First-principles data

Crystal & Symmetry & Case & Functional & Calculated band gap [eV] & experiment \\
\hline
O$_3$S$_3$W$_2$ & Cmm2 & - & r2SCAN & 0.00 & - \\
ordered ZrS$_{1.5}$Se$_{0.5}$ & P3m1 & - & LDA & 0.35 & - \\
TiHfO4 & Cmmm & - & AM05 & 2.16 & TiHfO4 (orthorhombic, Pbcn): optical gap 3.42 eV (film, as deposited, indirect allowed transition, XPS Hf:Ti 0.48:0.52, optical absorption) \\
B$_2$Co$_3$Lu & P6/mmm & constrained to the ScCo$_3$B$_2$ lattice & LAK & 0.00 & unstrained B2Co3Lu (P6/mmm): band gap 0 eV (a metal, no gap) \\
Hf$_2$O$_8$SiSn & I$\bar{4}$m2 & - & HSEsol & 5.22 & - \\
cubic perovskite F$_3$MnRb & Pm$\bar{3}$m & - & r2SCAN & 3.73 & - \\
ordered In$_{0.75}$Ga$_{0.25}$N & Pc & - & HSE03 & 0.89 & - \\
ClCs$_2$K$_2$N & Pm & constrained to the Cs$_2$Rb$_2$NCl lattice & r2SCAN+rVV10 & 0.00 & - \\
AlGa$_2$InO$_6$ & R3 & - & LDA & 2.60 & - \\
chalcopyrite MgSiN2 & I-42d & at 2.5 GPa & LDA & 3.39 & MgSiN2 (wurtzite-type superstructure, orthorhombic, Pna21) at ambient pressure: band gap 5.6 eV (powder, X-ray absorption and emission spectroscopy) \\
Na3Bi2 & C2/c & -2.4% uniaxial strain along [100] & r2SCAN & 0.00 & - \\
ZrS2 & P21/c & - & r2SCAN & 0.94 & ZrS2 (1T, P-3m1): band gap 1.7 eV \\